Calculated properties

Crystal & Symmetry & Case & Theory & Result & lab value \\
\hline
CuSrNaC4 & R3m, No. 160 & - & DD-r2SCANH with spin-orbit coupling & difference between the lowest direct and fundamental band gaps (E_dir − E_g) in DD-r2SCANH 0.10 eV & - \\
TlAlSiO4 & Pnma & - & r²SCAN & formation energy from the elements -2.7 eV/atom & - \\
NiHf5TmSb2 & Amm2, No. 38 & - & r²SCAN & density 11.90 g cm⁻³; signed distance to the hull of all other phases (positive above) 55 meV/atom; density of states at the Fermi level 0.63 per eV per atom & - \\
Co3Re3W2B4 & Pm, No. 6 & spin-restricted & r²SCAN & modulus of rigidity 161 GPa; Young's modulus of elasticity 420 GPa & - \\
Tl2ZnSiSe4 & I-4 & - & HSE06 & calculated band-gap energy 2.4 eV & - \\
TaRhSn & F-43m & - & r2SCAN+rVV10 & volume 19 A^3/atom & - \\
AgBiS2 & R-3m & - & HSE06 & magnetic moment 0.0 Bohr magnetons per atom & - \\
MoCsI4 & R3m, No. 160 & - & r2SCAN+rVV10 & magnetic moment 0.5 Bohr magnetons per atom & - \\
Ba2MgB2O6 & R-3m, No. 166 & - & r²SCAN & formation energy from the elements -3.0 eV/atom & - \\
Ag2Tl2TeS & Pmn21, No. 31 & - & r2SCAN+rVV10 & magnetic moment 0.0 Bohr magnetons per atom & - \\
Si2H6S & I41md, No. 109 & - & r2SCAN+D4 & volume 29 A^3/atom & Si2H6S (Pbcn): volume = 14.48 Å³/atom (diffraction) \\
OsTaGe & Ima2, No. 46 & - & r²SCAN & density 15.89 g cm⁻³; cohesive energy 6.89 eV/atom; density of states at the Fermi level 0.45 per eV per atom & - \\
TaLaO4 & Pmma, No. 51 & - & HSE06 & calculated band-gap energy 4.3 eV & - \\
Al2OsRu & Fm-3m, No. 225 & - & r²SCAN & formation energy from the elements -0.6 eV/atom & - \\
Pt3MgLu2 & P63/mmc, No. 194 & spin-restricted & r²SCAN & density 14.53 g cm⁻³; cohesive energy 5.69 eV/atom; density of states at the Fermi level 0.41 per eV per atom & - \\
SnPd4Sb12 & Im-3, No. 204 & - & r²SCAN & magnetic moment 0.0 Bohr magnetons per atom & - \\